{"compound": "ZnSr2O3", "space_group": "Pnma", "system": "+2% (100) biaxial strain", "method": "BLYP", "calculated Eg^dir [eV]": 2.681}
{"compound": "rock-salt ZrN", "space_group": "Fm-3m", "system": "+1.5% biaxial strain in the (111) plane", "method": "PET-OMat-S (machine-learned potential)", "V/N [Å³/atom]": 12.3, "observed": "unstrained ZrN (Fm-3m): volume = 11.99 Å³/atom (diffraction)"}